At the HISS level, In2Ga2P3As (Cm) shows a calculated smallest valence-to-conduction band gap at the same k-point of 1.603 eV.
At the HSE06+D3 level, cadmium iodide (CdI2) (P-3m1) shows a calculated smallest valence-to-conduction band gap at the same k-point of 3.465 eV. As measured, CdI2 (P63mc) has a smallest direct gap of 3.8 eV (at an unstated temperature, by optical reflectivity, on a single crystal).
According to PBEsol+D3(BJ), an isolated sheet of Ga2TeSe (C2/m) (1 monolayer) has a calculated smallest valence-to-conduction band gap at the same k-point of 1.548 eV. Measurements on GaTe0.5Se0.5 (alloy, monoclinic, C2/m) find a band gap of 1.8 eV (nanostructure, photoluminescence).
According to rev-vdW-DF2, SiAsS (P-1) has a calculated smallest valence-to-conduction band gap at the same k-point of 1.639 eV.
At the HSE12s level, the scheelite-type LuVO4 (101) surface (9.0 Å thick layer) shows a calculated smallest valence-to-conduction band gap at the same k-point of 5.017 eV. When bulk LuVO4 (I41/amd) is measured, the band gap is 3.8 eV (single crystal).
At the r²SCAN+SOC level, YScIn2N4 (P21/m) shows a calculated smallest valence-to-conduction band gap at the same k-point of 1.676 eV.
At the PBEsol level, the thortveitite-type Sc2Ge2O7 (110) surface (C2/m) (5.1 Å thick layer) shows a calculated smallest valence-to-conduction band gap at the same k-point of 3.823 eV.
According to HSE06, cesium magnesium bromide (CsMgBr3) (P63/mmc) has a calculated smallest valence-to-conduction band gap at the same k-point of 5.316 eV.
At the TASK level, the CdZn2SeTe2 (100) surface (I-4m2) (8.6 Å thick layer) shows a calculated smallest valence-to-conduction band gap at the same k-point of 2.485 eV.
According to HSE06, the (100) surface plane of rubidium copper oxide (RbCuO2) (Cmcm) (12.1 Å thick layer) has a calculated smallest valence-to-conduction band gap at the same k-point of 2.850 eV.
According to r²SCAN, the GaAlNAs (100) surface (Pmn21) (5.2 Å thick layer) has a calculated smallest valence-to-conduction band gap at the same k-point of 1.464 eV.
According to TASK, the PbB2Se4 (100) surface (I422) (3.7 Å thick layer) has a calculated smallest valence-to-conduction band gap at the same k-point of 1.636 eV.
According to SCAN, MgCN2 (R-3m) has a calculated smallest valence-to-conduction band gap at the same k-point of 5.032 eV.
At the EV93 level, W2Mo3S6Se4 (Cm) shows a calculated smallest valence-to-conduction band gap at the same k-point of 1.476 eV.
According to HSE06, the Cd3Hg2SeTe4 (11-20) surface (R3m) (9.1 Å thick layer) has a calculated smallest valence-to-conduction band gap at the same k-point of 1.738 eV.
At the PBEsol level, Ba2MgBi2 intermetallic (Ibam) shows a calculated smallest valence-to-conduction band gap at the same k-point of 0.488 eV.